Calculated properties

cubic lithium oxide (Li₂O) (Fm3̄m), under biaxial strain of +2.4% in the (110) plane by r2SCAN -> calculated bandgap 5.6 eV [experiment: unstrained Li2O (Fm-3m): band gap 8.0 eV (single crystal)]
rhombohedral CSi₇ (R3m) by GFN1-xTB (tight binding) -> V/N 19 Å^3/atom
trigonal lead zinc telluride (PbZn₃Te₄) (P3m1) by optB88-vdW -> V/N 34 Å^3/atom
monoclinic Pt₃PdGe₂Si₂ (Pm), under biaxial strain of +0.75% in the (010) plane by r2SCAN -> longest Pt bond length in the first coordination shell 3.126 Å, out-of-plane strain ε⊥ for the (010) orientation -0.837 %
rhombohedral scandium lanthanum aluminum oxide (ScLa₂AlO₆) (R3) by PBE -> electron band mass 1.05 m_e
hexagonal BiTeCl (P6₃mc) by PBE0@PBE -> calculated minimum direct band gap 2.366 eV [experiment: band gap 0.77 eV (an absorption edge that doping may raise slightly, at 5 K, by infrared transmission, on thin flakes)]
Ga2Al2N3As (P3m1), on the lattice of Ga2Al2N3P by PBEsol -> density of states within about 0.2 eV of the Fermi energy 0.133 states/eV per atom
orthorhombic PtAl₄ intermetallic (Ccce) by PBEsol -> V/N 17 Å^3/atom
pyrochlore Bi2Sn2O7 (Fd-3m), +2% uniaxial strain along [001] by PBE -> electron band mass 0.39 m_e
tetragonal NiCoAl₂ intermetallic (P4/mmm) by PBE -> calculated bandgap 0.0 eV
orthorhombic silver lithium sulfide (Ag₃LiS₂) (Ibam), +0.75% strain applied along the [100] axis by PBEsol -> longest Li bond length in the first coordination shell 2.419 Å
TaW3S2Se6 (Pm), +1.5% uniaxial strain along [001], other dimensions held by PBE+D3(BJ) -> average nearest-neighbor distance 2.504 Å, minimum first-shell distance around S 2.427 Å, longest S bond length in the first coordination shell 2.428 Å